{"compound": "hexagonal Co6ZnGaSn4", "space_group": "P6/mmm, #191", "method": "HSE06", "remark": "doubtful", "volume [Å³ per atom]": 17.2}
{"compound": "rhombohedral BeCd3TeS3", "space_group": "R3m, #160", "system": "at the lattice parameters of BeHg3TeS3", "method": "HSE06", "remark": "without LO-TO splitting", "highest zone-center phonon [cm⁻¹]": 441}
{"compound": "Rb2TlGaSe6", "space_group": "Cm", "system": "on the lattice of K2TlGaSe6", "method": "HISS", "theoretical smallest direct gap [eV]": 0.960}
{"compound": "V3Cu", "space_group": "Cmmm", "method": "PET-OMat-S (machine-learned potential)", "formation energy [eV per atom]": 0.02}
{"compound": "trigonal HfSnPtS6", "space_group": "P312, #149", "method": "rVV10", "volume [Å³ per atom]": 22.6}
{"compound": "stannite-type Cu2MnSnSe4", "system": "+2% (001) biaxial strain", "method": "r2SCAN", "magnetic moment [μB per atom]": 0.62}
{"compound": "tetragonal Pb4MgTeSe4", "space_group": "I4/m, #87", "system": "at the lattice parameters of Pb4CdTeSe4", "method": "GFN1-xTB (tight binding)", "remark": "without LO-TO splitting", "highest zone-center phonon [cm⁻¹]": 177}
{"compound": "tetragonal MnGa2Se4", "space_group": "I-4, #82", "system": "-2.4% (001) biaxial strain", "lab value": "unstrained MnGa2Se4 (I-4): highest zone-centre phonon 255.3 cm⁻¹ (single crystal, 295 K, polarised Raman)", "method": "r2SCAN", "remark": "without LO-TO splitting", "highest zone-center phonon [cm⁻¹]": 255}
{"compound": "rhombohedral Cu2SnSb", "space_group": "R3m, #160", "system": "at the lattice parameters of Au2SnSb", "method": "r²SCAN+SOC", "remark": "doubtful: a control may not isolate what it is meant to, or may not be quite as described", "density of states within about 0.2 eV of the Fermi level [states/eV per atom]": 0.428, "mean Fermi velocity [10⁵ m/s]": 6.847}
{"compound": "monoclinic MgZn3TeSe3", "space_group": "Pm, #6", "method": "r2SCAN", "remark": "without LO-TO splitting", "highest zone-center phonon [cm⁻¹]": 304}
{"compound": "orthorhombic LaGdLu2Co4Si4", "space_group": "Imm2, #44", "method": "PBEsol", "mean distance from Gd to its 18 nearest neighbours [Å]": 3.339}
{"compound": "orthorhombic Mg4ZnO5", "space_group": "Immm, #71", "system": "under 4 GPa", "method": "r2SCAN", "longest distance from Mg to its first shell of neighbours [Å]": 2.092, "change in volume [%]": -2.163}